Calculated properties

Experiment gives GaP (F-43m) a volume of 20.24 Å³/atom (diffraction). Within GFN1-xTB (tight binding), rock-salt GaP is found to have a volume of 19 Å³ per atom.
Within r2SCAN, MoTi4CN4 in Imm2 is found to have a density of states within about 0.2 eV of the Fermi level of 0.445 states/eV per atom.
InBP2 in P-4m2 was studied in PET-MAD-S 1.6 (machine-learned potential) (remark: without LO-TO splitting), where its top optical phonon equals 695 cm⁻¹.
SnNiCu2 in Amm2 ((001) biaxial strain, ε = +2%) was studied in PBEsol, where its density of states within about 0.2 eV of the Fermi level equals 0.432 states/eV per atom, its energy relative to the unstrained cell equals 6.362 meV/atom and its mean in-plane stress, positive in tension equals 3.974 GPa.
Within PET-OMAD-S (machine-learned potential), Hg2SeTe in R3m (at 3 GPa) is found to have a volume of 30 Å³ per atom.
Ge3Si in P-4m2 was studied in GFN1-xTB (tight binding), where its shear modulus (Hill average) equals 36.80 GPa, its Young's modulus (Hill average) equals 94.43 GPa, its elastic constant C11 equals 127.0 GPa, its elastic constant C12 equals 38.28 GPa, its elastic constant C13 equals 54.04 GPa and its elastic constant C33 equals 106.6 GPa.
hcp Pt in P63/mmc was studied in r2SCAN, where its density of states within about 0.2 eV of the Fermi level equals 1.686 states/eV per atom and its mean Fermi velocity equals 4.159 10⁵ m/s.
Within PBEsol, VCoSi in F-43m (-1% biaxial strain in the (001) plane) (remark: doubtful) is found to have a static permittivity of 42.